Computed values

crystal; symmetry; case; functional; average volume per atom [Å³ per atom]; experimental value
Li2PtGa; No. 216; -; MACE-MPA-0 (machine-learned potential); 14.0; volume 13.97 Å³/atom (diffraction)
ordered Hf0.5Zr0.5S2; No. 164; +3% equibiaxial strain in (0001); SevenNet-l3i5+D3(BJ) (machine-learned potential); 22.8; -
LaScO3; No. 156; -; PW91; 14.1; LaScO3 (Pnma): volume 13.31 Å³/atom (diffraction)
RbCuTe; No. 129; +1% equibiaxial strain in (001); DFT-PBE; 30.6; -
ordered Hf0.5Ti0.5N; No. 123; -; PET-OMat-S (machine-learned potential); 10.8; -
BC2N; P2221; at 4 GPa; vdW-DF2; 6.3; -
6R-CaGe2; R-3m; -; DFT-PBEsol; 22.9; -
rock-salt HfC; Fm-3m; -; PET-MAD-S 1.6 (machine-learned potential); 12.5; -
LiAgH2; Pmn21; -; DFT-PBEsol; 10.2; -
Co4Pd3Ni; No. 38; -3% equibiaxial strain in (001); DFT-PBEsol; 11.8; -
Ba2SnPbO6; No. 225; -; DFT-PBEsol; 14.8; -
In3O4Br; No. 123; -; SevenNet-l3i5 (machine-learned potential); 16.4; -
NaMgHBr2; Pmmm; -; DFT-PBEsol; 20.8; -
Pb4SnS4Te; No. 160; +1.5% [010] uniaxial strain; DFT-PBEsol; 26.8; -
Zr2GeSiO8; I-4; -; DFT-PBEsol; 10.1; -
Ga3ScO6; No. 8; -2.4% equibiaxial strain in (001); DFT-PBEsol; 10.8; -